LDA predicts that Ag2CdGeSe3Te [Cm] (biaxially strained by +1.6% in the (010) plane) has an atomic volume of 26.5 Å^3/atom.
PBEsol predicts that potassium hexahydridosilicate [Fm-3m] has an E_form of -0.21 eV atom⁻¹.
BLYP predicts that the yttrium indium gallium phosphide Y6In2GaP3 [C2/m] has an atomic volume of 26.9 Å^3/atom.
As measured, unstrained HfSiO4 (I41/amd) has a volume of 10.73 Å³/atom (diffraction). r2SCAN+SOC gives HfSiO4 [I41/amd] (+2% biaxial strain in the (100) plane) an atomic volume of 11.1 Å^3/atom.
HSE06 gives intermetallic Mn2FePb [F-43m] (remark: not the ground state) a mean density of states in a window of roughly ±0.2 eV centred on E_F of 0.429 states/eV per atom, a spin polarization ratio near the Fermi energy of -44.13 %, a second-order elastic constant C11 of -41.37 GPa, a second-order elastic constant C12 of 47.70 GPa, a second-order elastic constant C44 of 19.33 GPa and a largest on-site spin moment of 4.441 μB.
In the lab, NaSbSe2 (β, NaCl type, high-temperature modification, Fm-3m) shows a density of 4.68 g/cm³ (directly measured, not X-ray density). r2SCAN gives NaSbSe2 [R3m] a density of 4.792 g/cm³, an average distance from each atom to its closest neighbor of 2.926 Å, a lattice parameter along the a axis of 4.084 Å, a unit cell dimension c of 21.79 Å and an avg. NN distance at the Sb site (6 neighbors) of 2.889 Å.
PET-MAD-S 1.6 (machine-learned potential) gives V4W [R-3m] an E_form of -0.05 eV atom⁻¹.
r2SCAN predicts that ordered BaSe0.75Te0.25 [I4/mmm] has an E_form of -2.30 eV atom⁻¹.
r2SCAN gives Ta2WCN2 [Cm] (remark: doubtful) a resistivity ρ at 300 K of 22.4 uOhm cm.
PBEsol gives the vanadium iron antimonide VFeSb [F-43m] (uniaxial [001] strain of +1%) a density of 8.064 g/cm³, an average distance from each atom to its closest neighbor of 2.482 Å, a shortest V nearest-neighbour distance of 2.482 Å, a maximum first-shell bond length around vanadium of 2.482 Å and a mean strain normal to the load axis of -0.264 %.
SevenNet-l3i5 (machine-learned potential) gives As4BeMgSi2 [I-4] a lowest ω_opt(Γ) (< 0 if imaginary) of 79.62 cm^-1.
PET-OMat-S (machine-learned potential) predicts that Cl6CsMgSb [P312] has a lowest ω_opt(Γ) (< 0 if imaginary) of 36.56 cm^-1.